At the PBE0 level, scheelite-type LiLuF4 shows an electronic permittivity of 2.19, a lowest optical vibration at Γ of 129 cm⁻¹ and a highest vibration at Γ, with the longitudinal shift of 569 cm⁻¹.

At the r²SCANh level, Ga1 In1 Te4 Zn1 (I-4, tetragonal) shows an electronic permittivity of 8.22, a lowest optical vibration at Γ of 57 cm⁻¹ and a highest vibration at Γ, with the longitudinal shift of 222 cm⁻¹.

According to HSE06, on the structure from r²SCAN+U+rVV10, Fe1 Mo1 O7 V1 (P-1, triclinic) has an electronic permittivity of 4.07.

According to HSE06, Ca1 Ge1 Te2 (P4/mmm, tetragonal) has an electronic permittivity of 20.90, a lowest optical vibration at Γ of -124 cm⁻¹ and a highest vibration at Γ, with the longitudinal shift of 209 cm⁻¹.

At the HSE06 level, delafossite LuAgO2 shows an electronic permittivity of 4.31, a lowest optical vibration at Γ of 78 cm⁻¹ and a highest vibration at Γ, with the longitudinal shift of 644 cm⁻¹.

According to r2SCAN, YAlO3 (Pnma) has an electronic permittivity of 3.84, a lowest optical vibration at Γ of 130 cm⁻¹ and a highest vibration at Γ, with the longitudinal shift of 762 cm⁻¹. In experiments on it, the electronic permittivity is 3.7 (orthorhombic distorted perovskite (Pbnm), single crystal, along c, 300 K, spectroscopic ellipsometry).

At the HSE06 level, Ca2 Nb1 O6 Sc1 (P2_1/c, monoclinic) shows an electronic permittivity of 4.19, a lowest optical vibration at Γ of 111 cm⁻¹ and a highest vibration at Γ, with the longitudinal shift of 810 cm⁻¹.

At the r2SCAN level, Cs3 Hg1 I5 (Pbca, orthorhombic) shows an electronic permittivity of 3.47.

According to PBE0, Ba3 La4 O9 (R3, rhombohedral) has an electronic permittivity of 3.70, a lowest optical vibration at Γ of 42 cm⁻¹ and a highest vibration at Γ, with the longitudinal shift of 602 cm⁻¹.

At the B3LYP level, Se1 Si1 (Cmcm, orthorhombic) shows an electronic permittivity of 3.71, a lowest optical vibration at Γ of 54 cm⁻¹ and a highest vibration at Γ, with the longitudinal shift of 514 cm⁻¹.

According to r2SCAN, BiGaTeO6 (P-31c) has an electronic permittivity of 4.66, a lowest optical vibration at Γ of 76 cm⁻¹, a highest vibration at Γ, with the longitudinal shift of 721 cm⁻¹, a lowest polar vibration of 101 cm⁻¹ and a static birefringence of 0.7.

According to r²SCANh, Be1 Hg1 P4 Si2 (I-4, tetragonal) has an electronic permittivity of 9.80, a lowest optical vibration at Γ of 91 cm⁻¹ and a highest vibration at Γ, with the longitudinal shift of 556 cm⁻¹.

According to B3LYP, Cd1 O3 Zn2 (Cc, monoclinic) has an electronic permittivity of 4.20, a lowest optical vibration at Γ of 72 cm⁻¹ and a highest vibration at Γ, with the longitudinal shift of 541 cm⁻¹.

At the r²SCANh level, Mo3 O12 Rb2 Th1 (C2/c, monoclinic) shows an electronic permittivity of 3.21, a lowest optical vibration at Γ of 43 cm⁻¹ and a highest vibration at Γ, with the longitudinal shift of 997 cm⁻¹.

At the HSEsol level, Ag3 Cl1 Se4 (R3m, rhombohedral) shows an electronic permittivity of 6.16, a lowest optical vibration at Γ of 24 cm⁻¹ and a highest vibration at Γ, with the longitudinal shift of 272 cm⁻¹.

According to r2SCAN, Ga1 Mg2 O6 Sb1 (R3, rhombohedral) has an electronic permittivity of 3.45, a lowest optical vibration at Γ of 170 cm⁻¹, a highest vibration at Γ, with the longitudinal shift of 742 cm⁻¹ and a mean frequency of the polar vibrations of 350 cm⁻¹.

According to HSE06, O2 Pr2 Te1 (I4/mmm, tetragonal) has an electronic permittivity of 6.03, a lowest optical vibration at Γ of 67 cm⁻¹ and a highest vibration at Γ, with the longitudinal shift of 541 cm⁻¹.

At the r2SCAN level, Ge3 Os2 (P-4c2, tetragonal) shows an electronic permittivity of 20.96, a lowest optical vibration at Γ of -20 cm⁻¹ and a highest vibration at Γ, with the longitudinal shift of 340 cm⁻¹.

According to r²SCANh, Hg1 Li1 O4 P1 (Pnma, orthorhombic) has an electronic permittivity of 3.22, a lowest optical vibration at Γ of -115 cm⁻¹ and a highest vibration at Γ, with the longitudinal shift of 1153 cm⁻¹.

At the HSE06 level, Ba3MgTa2O9 (P-3m1) shows an electronic permittivity of 4.06, a lowest optical vibration at Γ of 97 cm⁻¹ and a highest vibration at Γ, with the longitudinal shift of 828 cm⁻¹.

According to HSE06+D3, ordered Ga0.5Al0.5Sb (R3m, rhombohedral) has an electronic permittivity of 11.38, a lowest optical vibration at Γ of 47 cm⁻¹ and a highest vibration at Γ, with the longitudinal shift of 350 cm⁻¹.

According to r2SCAN, olivine-type BeAl2O4 has an electronic permittivity of 2.99, a lowest optical vibration at Γ of 161 cm⁻¹ and a highest vibration at Γ, with the longitudinal shift of 1099 cm⁻¹.

At the HSE06 level, beta-Al2TiO5 (Cmcm) shows an electronic permittivity of 3.63, a lowest optical vibration at Γ of 162 cm⁻¹ and a highest vibration at Γ, with the longitudinal shift of 975 cm⁻¹.

At the HSE06, on the structure from r²SCAN+U level, Ca1 Fe1 La1 O6 Sn1 (Pc, monoclinic) shows an electronic permittivity of 4.42.

According to HSE06, Ga6 O14 Sr5 (P2_1/c, monoclinic) has an electronic permittivity of 3.11, a lowest optical vibration at Γ of 41 cm⁻¹ and a highest vibration at Γ, with the longitudinal shift of 769 cm⁻¹.

According to r2SCAN, Ag2 Ge1 Hg1 S1 Te3 (Cm, monoclinic) has an electronic permittivity of 12.02.

At the r2SCAN level, Al1 In2 N3 (Cmc2_1, orthorhombic) shows an electronic permittivity of 6.09, a lowest optical vibration at Γ of 106 cm⁻¹, a highest vibration at Γ, with the longitudinal shift of 753 cm⁻¹ and a mean frequency of the polar vibrations of 426 cm⁻¹.

According to HSE06, on the structure from r²SCAN+U, Cu1 Mn1 Ni1 O4 (P4_322, tetragonal) has an electronic permittivity of 6.36.

At the r2SCAN level, As2 K1 Nb1 O8 (P2_1/c, monoclinic) shows an electronic permittivity of 2.91, a lowest optical vibration at Γ of 27 cm⁻¹ and a highest vibration at Γ, with the longitudinal shift of 1013 cm⁻¹.

According to r²SCAN+U, Lu1 O4 W1 (P-1, triclinic) has an electronic permittivity of 5.67.

According to r²SCANh, Bi1 O4 Sc1 (I4_1md, tetragonal) has an electronic permittivity of 4.97, a lowest optical vibration at Γ of 85 cm⁻¹ and a highest vibration at Γ, with the longitudinal shift of 705 cm⁻¹.

At the HSE06, on the structure from r²SCAN+U level, B4 Fe1 Li4 Mn3 O12 (P1, triclinic) shows an electronic permittivity of 3.00.